Computed values

Pt2Hg2O7 (space group Fd-3m), +2% strain along the [001] axis, no transverse cell relaxation
functional: PBE
remark: doubtful
DOS within ~0.4 eV of EF: 0.512 states/eV per atom

boron nitride (space group F-43m), 4.5 GPa
functional: MACE-MPA-0 (machine-learned potential)
atomic volume: 5.9 A^3/atom
measured: BN (F-43m) at ambient pressure: volume 5.91 Å³/atom (diffraction)

Sr3Ti2SnO9 (space group P4/mmm), uniaxially strained by -2.4% along [100]
functional: PBEsol
remark: doubtful
hole effective mass (harmonic mean over directions): 1.155 m_0

Al6MoO12 (space group R-3)
functional: LDA
remark: doubtful: it includes the strain energy of another functional's geometry
formation energy: -3.04 eV/atom

TaWCo6 (space group P-6m2), -3% strain along the [0001] axis, no transverse cell relaxation
functional: PBEsol
DOS within ~0.2 eV of EF: 0.904 states/eV per atom
uniaxial stress (tension positive): -18.36 GPa

Li9P2N (space group R-3m)
functional: PBEsol
me*: 0.37 m_0

MoSSe (space group P-6m2), 1 GPa
functional: GFN1-xTB (tight binding)
remark: doubtful: it relaxed to a cell whose proportions differ from the given one's by over 8%
wavenumber of the lowest-lying optical phonon at the Brillouin zone centre (negative if imaginary): 21.34 cm-1

HfZrSe4, 2D slab, -2.4% in-plane uniaxial strain perpendicular to the shortest lattice vector
functional: PBEsol
in-plane transverse strain: 0.525 %